Calculated properties

Compound  Symmetry  Case  Method  Remark  Result  experimental value
Tl2In2IClBr2  P4mm  -2.4% uniaxial strain along [110]  GGA-PBE  -  lattice parameter a 5.719 Å; c 8.540 Å; mass per unit volume 5.713 g/cm^3; mean distance to the closest neighbouring atom 3.260 Å; shortest center-to-vertex distance in the Br coordination polyhedron 3.224 Å; maximum first-shell bond length around bromine 4.376 Å  -
TaW3Se8  Pmm2  -1.5% biaxial strain in the (010) plane  PBE+D3(BJ)  -  lattice parameter a 3.267 Å; b-axis length 12.75 Å; c 5.666 Å; mass per unit volume 9.601 g/cm^3; mean distance to the closest neighbouring atom 2.536 Å; shortest center-to-vertex distance in the Se coordination polyhedron 2.533 Å  -
Sn2Cd2SeTe3  Pmm2  +2.4% uniaxial strain along [001]  rev-vdW-DF2  -  lattice parameter a 4.274 Å; b-axis length 12.31 Å; c 4.443 Å; mass per unit volume 6.565 g/cm^3; mean distance to the closest neighbouring atom 2.996 Å; shortest center-to-vertex distance in the Sn coordination polyhedron 2.883 Å  -
ZnAl2P2I2  R3m  at 2 GPa  rVV10  -  lattice parameter a 3.911 Å; c 82.01 Å; mass per unit volume 3.990 g/cm^3; mean distance to the closest neighbouring atom 2.540 Å; shortest center-to-vertex distance in the Al coordination polyhedron 2.327 Å; maximum first-shell bond length around aluminum 2.954 Å  -
Ga2B3N4As  R3m  -  PBE+D3(BJ)  -  lattice parameter a 2.719 Å; c 44.34 Å; mass per unit volume 5.314 g/cm^3; mean distance to the closest neighbouring atom 1.717 Å; shortest center-to-vertex distance in the Ga coordination polyhedron 1.836 Å; maximum first-shell bond length around gallium 2.013 Å  -
Sn6S  P-31c  +0.5% biaxial strain in the (0001) plane  rev-vdW-DF2  -  lattice parameter a 6.303 Å; c 10.78 Å; mass per unit volume 6.665 g/cm^3; mean distance to the closest neighbouring atom 2.865 Å; shortest center-to-vertex distance in the S coordination polyhedron 2.865 Å; maximum first-shell bond length around sulfur 2.865 Å  -
MgCd2Te3  P3m1  +2.4% uniaxial strain along [11-20]  GGA-PBEsol  -  lattice parameter a 4.574 Å; c 22.26 Å; mass per unit volume 5.118 g/cm^3; mean distance to the closest neighbouring atom 2.801 Å; shortest center-to-vertex distance in the Mg coordination polyhedron 2.790 Å; maximum first-shell bond length around magnesium 2.802 Å  -
InGaSe2  -  two-dimensional crystal  r²SCAN  -  lattice parameter a 3.894 Å; mean distance to the closest neighbouring atom 2.562 Å; thickness excluding van der Waals radii 5.070 Å  -
CaMgTe2Se8  I-4  at 4 GPa  GGA-PBEsol  -  lattice parameter a 6.197 Å; c 15.02 Å; mass per unit volume 5.478 g/cm^3; mean distance to the closest neighbouring atom 2.659 Å; shortest center-to-vertex distance in the Se coordination polyhedron 2.633 Å; maximum first-shell bond length around selenium 3.299 Å  -
selenium disulfide (SeS2)  C2  C2 order with 67% unlike pairs  PBE+D3(BJ)  -  lattice parameter a 7.570 Å; b-axis length 4.030 Å; c 4.661 Å; mass per unit volume 3.343 g/cm^3; mean distance to the closest neighbouring atom 2.134 Å  -
PtNi5Si3  Amm2  -1.2% biaxial strain in the (001) plane  GGA-PBEsol  doubtful  lattice parameter a 3.030 Å; b-axis length 10.61 Å; c 6.422 Å; maximum first-shell bond length around platinum 2.403 Å  -
Ti2Nb2Co5Ni  P4/mmm  +0.75% uniaxial strain along [110]  GGA-PBE  -  lattice parameter a 3.058 Å; c 14.19 Å; mass per unit volume 7.943 g/cm^3; mean distance to the closest neighbouring atom 2.552 Å; shortest center-to-vertex distance in the Nb coordination polyhedron 2.537 Å; maximum first-shell bond length around niobium 2.694 Å  -
Si5Ge3Sn2  R3m  -2.4% uniaxial strain along [0001]  r²SCAN  -  lattice parameter a 4.075 Å; c 48.57 Å; mass per unit volume 4.248 g/cm^3; mean distance to the closest neighbouring atom 2.416 Å; shortest center-to-vertex distance in the Si coordination polyhedron 2.326 Å; maximum first-shell bond length around silicon 2.552 Å  -
Cd4SSe2Te  P3m1  -  GGA-PBE  -  lattice parameter a 4.413 Å; c 14.42 Å; mass per unit volume 5.240 g/cm^3; mean distance to the closest neighbouring atom 2.667 Å  -
Mg6AlSn  P-6m2  +1.5% biaxial strain in the (11-20) plane  GGA-PBE  -  lattice parameter a 6.320 Å; c 5.233 Å; mass per unit volume 2.710 g/cm^3; mean distance to the closest neighbouring atom 3.081 Å; shortest center-to-vertex distance in the Mg coordination polyhedron 3.052 Å; maximum first-shell bond length around magnesium 3.225 Å  -
Hf4WC5  R-3m  -  GGA-PBEsol  -  lattice parameter a 3.212 Å; c 39.41 Å; mass per unit volume 13.55 g/cm^3; mean distance to the closest neighbouring atom 2.259 Å; shortest center-to-vertex distance in the C coordination polyhedron 2.208 Å; maximum first-shell bond length around carbon 2.299 Å  -
hafnium ditelluride (HfTe2)  P-3m1  -3% uniaxial strain along [1-100]  PBE+D3(BJ)  -  lattice parameter a 3.803 Å; c 6.591 Å; mass per unit volume 8.570 g/cm^3; mean distance to the closest neighbouring atom 2.850 Å; shortest center-to-vertex distance in the Hf coordination polyhedron 2.850 Å; maximum first-shell bond length around hafnium 2.869 Å  unstrained HfTe2 (CdI2 type, P-3m1): a = 3.951, c = 6.659 Å
Ag5Cl4Br  C2/m  -  GGA-PBEsol  -  lattice parameter a 12.86 Å; b-axis length 3.893 Å; c 9.499 Å; mass per unit volume 6.103 g/cm^3; mean distance to the closest neighbouring atom 2.699 Å; interaxial angle β in the conventional cell 119.4 deg  -
Ir3Ni3GeSi2  P-6  -2.25% biaxial strain in the (0001) plane  GGA-PBE  -  lattice parameter a 5.873 Å; c 3.791 Å; mass per unit volume 12.93 g/cm^3; mean distance to the closest neighbouring atom 2.313 Å; shortest center-to-vertex distance in the Ir coordination polyhedron 2.401 Å; maximum first-shell bond length around iridium 2.957 Å  -
CoIr2NiSi4  Pm  at 12 GPa  GGA-PBE  -  lattice parameter a 5.423 Å; b-axis length 2.986 Å; c 6.168 Å; mass per unit volume 10.21 g/cm^3; mean distance to the closest neighbouring atom 2.315 Å  -
monoclinic RbTaO3  C2/m  +1.2% uniaxial strain along [010]  GGA-PBEsol  -  lattice parameter a 9.570 Å; b-axis length 8.617 Å; c 8.094 Å; mass per unit volume 6.283 g/cm^3; mean distance to the closest neighbouring atom 2.089 Å; shortest center-to-vertex distance in the O coordination polyhedron 1.823 Å  RbTaO3 (C2/m): a = 9.589, b = 8.505, c = 8.135 Å (X-ray diffraction, on the paper's own axes)
Mn3Sn  P63/mmc  spins ferromagnetic  GGA-PBEsol  -  lattice parameter a 5.376 Å; c 4.255 Å; mass per unit volume 8.842 g/cm^3; mean distance to the closest neighbouring atom 2.498 Å  -
chalcopyrite CuInSe2  I-42d  +1% uniaxial strain along [001]  GGA-PBE  -  lattice parameter a 5.837 Å; c 11.92 Å; mass per unit volume 5.500 g/cm^3; mean distance to the closest neighbouring atom 2.497 Å; shortest center-to-vertex distance in the Se coordination polyhedron 2.444 Å; maximum first-shell bond length around selenium 2.656 Å  unstrained CuInSe2 (I-42d): density = 5.65 g/cm³ (298 K); unstrained CuInSe2 (chalcopyrite, I-42d): a = 5.78 Å (300 K)
ZrTi3Si4  Pmmm  -  GGA-PBEsol  -  lattice parameter a 3.684 Å; b-axis length 4.259 Å; c 7.641 Å; mass per unit volume 4.809 g/cm^3; mean distance to the closest neighbouring atom 2.631 Å; shortest center-to-vertex distance in the Ti coordination polyhedron 2.598 Å  -
yttrium tantalate (YTaO4)  I-4m2  -  GGA-PBE  -  lattice parameter a 4.017 Å; c 11.15 Å; mass per unit volume 6.162 g/cm^3; mean distance to the closest neighbouring atom 2.028 Å  YTaO4 (phase not stated): density = 7.5 g/cm³ (Nb-activated phosphor)
Mo2Se3Te  P3m1  -0.8% biaxial strain in the (0001) plane  rev-vdW-DF2  -  lattice parameter a 3.334 Å; c 13.32 Å; mass per unit volume 7.207 g/cm^3; mean distance to the closest neighbouring atom 2.570 Å; shortest center-to-vertex distance in the Mo coordination polyhedron 2.536 Å; maximum first-shell bond length around molybdenum 2.711 Å  -
CrNiSe2  P-3m1  at 7.5 GPa  GGA-PBEsol  -  lattice parameter a 3.516 Å; c 5.463 Å; mass per unit volume 7.626 g/cm^3; mean distance to the closest neighbouring atom 2.437 Å; shortest center-to-vertex distance in the Cr coordination polyhedron 2.468 Å; maximum first-shell bond length around chromium 2.732 Å  -
Rb2Ge2Br3I3  Pmmm  at 1.5 GPa  GGA-PBE  -  lattice parameter a 5.408 Å; b-axis length 5.709 Å; c 11.74 Å; mass per unit volume 4.292 g/cm^3; mean distance to the closest neighbouring atom 3.015 Å; mean distance between the rubidium site and the 12 closest atoms 4.007 Å  -
CsCl-type MnHg  Pm-3m  +1.5% biaxial strain in the (111) plane  GGA-PBE  -  lattice parameter a 3.334 Å; mass per unit volume 11.45 g/cm^3; mean distance to the closest neighbouring atom 2.844 Å; shortest center-to-vertex distance in the Mn coordination polyhedron 2.844 Å; maximum first-shell bond length around manganese 2.902 Å; perpendicular strain ε⊥ along the (111) normal -0.746 %  unstrained MnHg (CsCl type, Pm-3m): a = 3.316 Å
BaMnSb2  I4/mmm  -  GGA-PBEsol  -  lattice parameter a 4.375 Å; c 24.01 Å; mass per unit volume 6.300 g/cm^3; mean distance to the closest neighbouring atom 2.994 Å  a = 4.53, c = 24.34 Å (diffraction)
Cd4NiO5  R-3m  -  PBE+U  -  lattice parameter a 3.292 Å; c 40.76 Å  -
OsRuB4  Pmm2  -2% biaxial strain in the (001) plane  GGA-PBEsol  -  lattice parameter a 2.799 Å; b-axis length 4.556 Å; c 4.073 Å; mass per unit volume 10.69 g/cm^3; mean distance to the closest neighbouring atom 1.897 Å; shortest center-to-vertex distance in the Ru coordination polyhedron 2.153 Å  -